In experiments on CaZrSi2O7 (C2), the volume is 12.38 Å³/atom (diffraction). Calculations on gittinsite (CaZrSi₂O₇) with rigid-ion Morse (force field) yield a V/N of 13 Å³/atom.

With r2SCAN, we obtain for V2MoNi [P4/mmm] (at 3 GPa) a V/N of 13 Å³/atom.

Calculations on La₂SnI₂ [R-3m, rhombohedral] with optPBE-vdW yield a V/N of 41 Å³/atom.

As measured, unstrained BaSi2 (Pnma) has a volume of 29.03 Å³/atom (diffraction). With PET-OMAD-S+D3(BJ) (machine-learned potential), we obtain for orthorhombic BaSi2 [Pnma] (+1.5% biaxial strain in the (010) plane) a V/N of 27 Å³/atom.

Experimentally, unstrained SiO2 (P43212) has a volume of 13.22 Å³/atom (293 K, diffraction). Calculations on keatite (SiO2) [P43212] (-3% uniaxial strain along [110]) with PET-OMat-S (machine-learned potential) yield a V/N of 15 Å³/atom.

Calculations on In₃GaN₄ [I-42m, tetragonal] with PBEsol yield a V/N of 14 Å³/atom.

With r2SCAN, we obtain for Ir₂InB [Cmcm, orthorhombic] a V/N of 14 Å³/atom.

Calculations on BaGe3S4 [Cmmm] with TPSS yield a V/N of 23 Å³/atom.